We ran GGA-PBEsol on Al3 Ni2 in P3̄m1 (in the unit cell of Pt₂Al₃) and found that its resistivity at 300 K is 8.6 μΩ cm.

We ran LDA on ordered In₀.₂₅Al₀.₇₅P in P4̄m2 and found that its volume is 21.1 Å³ per atom.

When Lu1 Pt3 in Pm3̄m (in the unit cell of ScPt₃) is calculated with LDA, the calculated band gap is 0.00 eV.

We ran EAM (force field) on fcc Ag ((001) in-plane biaxial strain of -3%) and found that its energy relative to the unstrained cell is 11.02 meV/atom and its mean in-plane stress, positive in tension is -3.770 GPa.

We ran PET-OMAD-S (machine-learned potential) on PbFCl-type PbFI (remark: without LO-TO splitting) and found that its highest zone-center phonon frequency is 253 cm⁻¹.

We ran r²SCAN on Al2 N3 Sc1 in I4̄m2 (remark: doubtful: it includes the strain energy of another functional's geometry) and found that its formation energy is -1.64 eV per atom.

When sphalerite (ZnS) (+2.25% [001]/[110] shear strain) is calculated with RPBE+D3, the energy relative to the unstrained cell is 1.367 meV/atom and the shear stress is 1.019 GPa.

We ran GGA-PBEsol on tetragonal PdO and found that its bulk modulus is 181 GPa.

When B3 BeTe ((110) in-plane biaxial strain of +1.2%) is calculated with GGA-PBEsol, the calculated smallest direct gap is 3.436 eV. When unstrained BeTe (F-43m) is measured, the smallest direct gap is 4.1 eV (298 K).

We ran PBE+D3 on Ca3 N1 Sb1 in Pm3̄m (+3.6% uniaxial strain parallel to [001]) and found that its calculated smallest direct gap is 0.265 eV.

When BPSe4 in I-4 is calculated with GGA-PBE, the mean electron effective mass is 0.90 electron masses.

We ran PET-OMAD-S (machine-learned potential) on Ga3 N2 P1 in Imm2 and found that its volume is 13.8 Å³ per atom.

We ran PET-OMAD-S (machine-learned potential) on VZn3 in Pm-3m (at 8 GPa) (remark: without LO-TO splitting) and found that its highest zone-center phonon frequency is 307 cm⁻¹.

We ran GGA-PBEsol on cubic ZnSe and found that its volume is 22.4 Å³ per atom. As measured, it has a volume of 22.55 Å³/atom (diffraction).

We ran r²SCAN on B2 Ga1 N2 P1 in I4̄m2 ((001) in-plane biaxial strain of +2.4%) (remark: doubtful) and found that its mean electron effective mass is 0.42 electron masses.

We ran PET-OMAD-S (machine-learned potential) on Ta3TiC4 in P4/mmm and found that its formation energy is -0.80 eV per atom.